Calculated properties

formula  symmetry  system  expt.  method  remark  theoretical lowest direct bandgap [eV]
EuF3  Pnma, orthorhombic  -  -  r2SCANh  -  3.21
calomel (HgCl)  -  on the r2SCAN+rVV10 structure  -  B3LYP  -  4.21
MoI2  Cmce, orthorhombic  -  -  OFR2  -  1.79
Ca2CuO3  Immm, orthorhombic  -  -  r²SCAN  -  1.35
Ba2InSbSe5  Cmc21, orthorhombic  on the r2SCAN+rVV10 structure  -  HSE06 with spin-orbit coupling  -  1.97
K2Sn2S5  C2/c, monoclinic  on the r2SCAN+rVV10 structure  -  G0W0 from r2SCAN, plus r2SCAN's shift by spin-orbit coupling  -  3.00
BaSm2Ti4O12  Pm, monoclinic  -  -  HSEsol  4f levels left out  3.83
BaSnS2  P21/c, monoclinic  on the r2SCAN+rVV10 structure  band gap = 2.4 eV (monoclinic)  CAM-B3LYP  -  5.13
Ag2MoI4O14  C2/c, monoclinic  on the r2SCAN structure  -  r2SCAN0  -  4.29
orthorhombic Ag2CrO4  -  -  -  B3LYP  -  3.28
RbBO2  R-3c, rhombohedral  -  -  HSE06  -  5.57
Cs2CdGe3S8  P212121, orthorhombic  on the r2SCAN+rVV10 structure  band gap = 3.38 eV (orthorhombic)  r2SCAN0  -  4.33
Zn2In2S5  R3m, rhombohedral  on the r2SCAN+rVV10 structure  band gap = 2.5 eV (IIIa, 300 K, direct, E perpendicular to c, reflection)  HISS  -  1.19
CuCd(SeO3)2  P21/c, monoclinic  -  -  r2SCAN0  -  5.39
SrCu2O2  I41/amd  on the r2SCAN structure  band gap = 3.2 eV (p-type)  DD-r2SCANH with spin-orbit coupling  -  3.53
Ta3N5  Cmcm  -  -  HSE06+D3  -  2.50
alpha-Fe2O3  -  -  smallest direct gap = 2.58 eV (corundum, photoelectrochemical spectral response)  B3LYP  -  3.37
natrotantite (Na2Ta4O11)  -  on the r2SCAN structure  smallest direct gap = 4.5 eV (powder, UV-vis diffuse reflectance)  PBEsol-1/2  -  5.45
HfGeO4  I41/a, tetragonal  -  -  r2SCAN0  -  7.75
Na3WO4Cl  P4/nmm, tetragonal  -  -  GGA-PBE  -  4.63
corundum-type Co4Nb2O9  -  -  -  r2SCAN0  -  4.68
CuHg(SeO3)2  P21/c  on the r2SCAN structure  -  PBE0  -  4.64
Mg3Al2Si3O12  Ia-3d  on the r2SCAN structure  band gap = 8.7 eV (pyrope, 300 K, normal-incidence specular reflectance)  DD-RSH-CAM  -  9.30
K2CuIn3Se6  C2/c  on the r2SCAN+rVV10 structure  -  LC-ωPBE  -  6.44